Calculated properties

HSE06@PBE gives defect chalcopyrite HgGa$_{2}$Te$_{4}$ in No. 82 a calculated band gap of 1.38 eV.
In experiments on Mg3Sb2 (P-3m1), the band gap is 0.82 eV (0 K). optB86b-vdW gives Mg3Sb2 in P-3m1 a calculated band gap of 0.15 eV.
optB88-vdW predicts that TaMoS$_{3}$Se in No. 156 has a calculated band gap of 0.00 eV.
PBE0 gives zinc-blende SnC in No. 216 (remark: doubtful: the pseudopotential, basis or grid may have caused an error) a calculated band gap of 2.70 eV.
Measurements on unstrained HfSiO4 (amorphous) find a band gap of 6.0 eV. HSE06@PBE predicts that zircon-type HfSiO$_{4}$ (uniaxially strained by +3.6% along [100]) has a calculated band gap of 7.14 eV.
When NaBr (Fm-3m) is measured, the band gap is 7.5 eV (NaCl structure). HSE06 hybrid DFT gives rock-salt NaBr in No. 225 a calculated band gap of 5.20 eV.
When In0.5Ga0.5N (alloy, wurtzite, P63mc) is measured, the band gap is 1.75 eV (film, 295 K, optical absorption). GW (G0W0@PBE) predicts that InGaN2 in P3m1 (-1.5% uniaxial strain along [11-20]) has a calculated band gap of 0.82 eV.
DFT (PBEsol) gives ordered Sn$_{0.625}$Ge$_{0.375}$ in No. 215 (biaxial ε$_{∥}$ = -1.2%, (001) plane) a calculated band gap of 0.00 eV.